Computed values

| crystal | symmetry | case | experimental value | method | remark | result |
|---|---|---|---|---|---|---|
| rhombohedral Sb2Te2S | R-3m | - | - | vdW-DF3-opt2 | - | density 5.95 g/cm³; energy above competing phases -7 meV/atom; states at Fermi level 0.00 per eV per atom |
| monoclinic BPO4 | Pc | - | BPO4 (I-4): density 2.81 g/cm³ | r2SCAN0 | - | calculated least direct gap 10.67 eV; density 2.85 g/cm³; energy above competing phases 7 meV/atom |
| orthorhombic CuAuGe | Cmcm | - | - | r2SCAN | - | calculated band gap 0.00 eV |
| monoclinic TiMo3B8 | P2_1/m | - | - | r2SCAN, quasi-harmonic to first order | - | mean linear thermal expansion at 300 K by r2SCAN 5.7 10⁻⁶/K; mean linear thermal expansion from 300 to 1000 K by r2SCAN 7.5 10⁻⁶/K; mean Grüneisen parameter at 300 K by r2SCAN 1.67; thermal pressure coefficient at 300 K by r2SCAN 5.02 MPa/K |
| orthorhombic Y6Ni2Ag | Immm | - | - | r2SCAN | - | calculated band gap 0.00 eV |
| NbTeF2 | R-3 | - | - | r2SCAN+rVV10 | - | volume 22.0 Å³/atom |
| cubic FePdAl2 | Pm-3m | double counting: fixed, bands: pbesol, kelvin: 600 | - | PBEsol+DMFT at 600 K with a fixed double counting, paramagnetic | - | paramagnet's gap by DMFT 0.0 eV; mass enhancement by DMFT 1.45; electronic heat capacity coefficient γ by DMFT, per formula unit 6.9 mJ/(mol K²); paramagnet's largest lasting local moment along one axis by DMFT 0.37 μB; largest instantaneous local moment along one axis by DMFT 1.66 μB |
| orthorhombic AlVO(BO3) | Pnma | - | - | r2SCAN+U | - | shear modulus 79 GPa; Young's modulus 206 GPa |
| triclinic Mn5SiO12 | P-1 | - | - | r2SCAN+U | - | bulk modulus 257 GPa |
| Er2Al3N5 | R-3m | - | - | r2SCAN | - | formation energy -1.44 eV/atom |
| orthorhombic La2CuTi2O8 | Cmmm | - | - | HSE06 | - | calculated band gap 2.41 eV |
| AlSb | F-43m | - | shear modulus 31.9 GPa, Young's modulus 79.4 GPa (zincblende, isotropic polycrystal average) | r2SCAN+rVV10 | - | shear modulus 32 GPa; Young's modulus 82 GPa |
| monoclinic NaAsSe2 | Pc | - | - | r2SCAN+rVV10 | - | formation energy -0.64 eV/atom |
| Li12La3As7 | P1 | - | - | r2SCAN | - | magnetic moment 0.00 μB/atom |
| orthorhombic Mn2Pt | Cmcm | - | - | r2SCAN | - | largest atomic moment 3.93 μB; magnetisation 0.00 T; size of the spin polarisation at Fermi level 0.00 %; lead of parallel spins over the best other order -264 meV per magnetic atom |
| rhombohedral MnF3 | R-3 | (11-20) slab | - | r2SCAN+U | perhaps lowered by a distortion | surface energy 0.56 J/m2 |
| MnSO3 | R-3 | - | - | r2SCAN+U | - | calculated least direct gap 4.45 eV |
| AuCrF7 | P-1 | - | - | r2SCAN+U+rVV10 | - | formation energy -1.90 eV/atom |
| trigonal MgGa2TiO6 | P-3m1 | - | - | r2SCAN | - | density 4.03 g/cm³; energy above competing phases 150 meV/atom; cohesive energy 5.43 eV/atom |
| tetragonal LiInGe2P4 | I-4 | light: 520, lifetime: 1, gap: HSE06, bands: semilocal | - | a photovoltaic cell's simulation (drift-diffusion, with HSE06's gap and AMSET on r2SCAN's bands) | - | cell efficiency under the laser at 520 nm 50.1 %; open-circuit voltage under the laser at 520 nm 1.43 V; short-circuit current per watt under the laser at 520 nm 403 mA/W; fill factor under the laser at 520 nm 87 % |
| monoclinic CrNiC | Pc | - | - | r2SCAN | the magnetic order is undecided | largest atomic moment 1.70 μB; magnetisation 0.00 T; size of the spin polarisation at Fermi level 0.00 %; lead of parallel spins over the best other order -24 meV per magnetic atom |
| triclinic Mo5Si2 | P1 | - | - | r2SCAN | - | calculated band gap 0.00 eV |
| Mn2IrO6 | P-31m | - | - | r2SCAN+U | - | magnetic moment 0.56 μB/atom |
| orthorhombic CoBr2 | Pna2_1 | (011) slab | - | r2SCAN | may be polar | surface energy 0.27 J/m2 |
| cubic PbPtSe | P2_13 | - | - | r2SCAN | - | bulk modulus 102 GPa |
| monoclinic Na3Sr5Nb4V4O24 | C2 | - | - | r2SCAN | - | magnetic moment 0.12 μB/atom |
| NbNiSi | Pnma | - | - | r2SCAN | - | formation energy -0.76 eV/atom |
| monoclinic Co7Ge | C2/m | double counting: fixed, bands: pbesol, kelvin: 600 | - | PBEsol+DMFT at 600 K with a fixed double counting, paramagnetic | - | paramagnet's gap by DMFT 0.0 eV; mass enhancement by DMFT 3.32; electronic heat capacity coefficient γ by DMFT, per formula unit 330.5 mJ/(mol K²); paramagnet's largest lasting local moment along one axis by DMFT 1.08 μB; largest instantaneous local moment along one axis by DMFT 1.67 μB |
| orthorhombic CaLuAgTe3 | Pnma | - | - | r2SCAN+rVV10 | - | magnetic moment 0.00 μB/atom |
| orthorhombic Tl3PbNi4O14 | Pmma | - | - | r2SCAN+DMFT at 600 K, paramagnetic | - | largest instantaneous local moment along one axis by DMFT 1.30 μB; paramagnet's largest lasting local moment along one axis by DMFT 0.63 μB; paramagnet's gap by DMFT 0.0 eV |
| monoclinic SiTeSe | P2_1/c | - | - | r2SCAN+rVV10 | - | formation energy -0.29 eV/atom |
| tetragonal ScCrSi | P4/nmm | - | - | r2SCAN | - | volume 17.1 Å³/atom |